PBEsol predicts that BaCd2C3N6 (C2/m) has a bulk elastic modulus of 78 GPa.
r2SCAN predicts that AlB2N3 (P3m1) (uniaxially strained by +0.5% along [11-20]) (remark: doubtful: a label or description may not fit the structure that was computed) has a longest N–X distance (X = first-shell neighbor) of 1.683 Å.
r2SCAN gives CuAgZnSiSTe3 (P1) ((001) biaxial strain, ε = -1.6%) a lowest optical phonon frequency at Γ (imaginary shown as negative) of 43.26 1/cm.
PBEsol predicts that Sr2TlInBr6 (R3) has a bulk elastic modulus of 19 GPa.
Tersoff (force field) gives Ge7Si3 (R3m) ((11-20) biaxial strain, ε = +0.8%) an energy relative to the unstrained structure of 1.580 meV per atom and an average in-plane stress (tensile positive) of 1.434 GPa.
PBEsol predicts that monoclinic lanthanum niobate ((010) biaxial strain, ε = +1%) has a computed bandgap energy of 3.62 eV. As measured, LaNbO4 (C2/c) has an optical gap of 4.35 eV (from a fit that allows for excitons, at an unstated temperature, by diffuse reflectance, on a powder).
HSE06 predicts that Fe2CoIr6 (P-31m) (remark: doubtful; without LO-TO splitting) has a highest phonon wavenumber at q = 0 (without LO–TO splitting) of 300 1/cm.
DD-PBE0 gives Zn2SiS4 (Fd-3m) a computed bandgap energy of 1.68 eV.
HSE06 gives Zn2BN2Cl (C2/c) a computed direct band gap of 4.606 eV.
vdW-DF3-opt2 predicts that antimony selenobromide (SbSeBr) (P21/m) has an average volume per atom of 30.2 Å³/atom.
SG4 predicts that CrPt2 (Immm) (remark: not the ground state; doubtful) has a transverse sound velocity v_t of the polycrystalline aggregate of 2.946 km/s and a Debye temperature derived from elastic moduli of 408.3 K.
rMS-RPBEl predicts that CuAl4Si (R-3m) (constrained to the PtAl4Si lattice) has an electronic DOS in a window of about ±0.2 eV centered on the Fermi energy of 0.319 states/eV per atom.